{"compound": "BiAgSe2", "space_group": "P-42_1m", "method": "PET-OMat-S+D3(BJ) (machine-learned potential)", "stiffness matrix element C44 [GPa]": 17.34, "νH": 0.312, "longitudinal sound velocity vl (polycrystalline) [km/s]": 2.970, "polycrystalline transverse sound velocity [km/s]": 1.552, "elastic Debye temperature θD [K]": 175.0, "experiment": "BiAgSe2 (alloy, Fm-3m): longitudinal speed of sound = 2.889 km/s (ultrasonic measurement), transverse speed of sound = 1.459 km/s (ultrasonic measurement)"}
{"compound": "In2Tl2Al3P7", "space_group": "R3m", "method": "SevenNet-0 (machine-learned potential)", "stiffness matrix element C44 [GPa]": 22.66, "νH": 0.318, "longitudinal sound velocity vl (polycrystalline) [km/s]": 4.723, "polycrystalline transverse sound velocity [km/s]": 2.439, "elastic Debye temperature θD [K]": 279.6}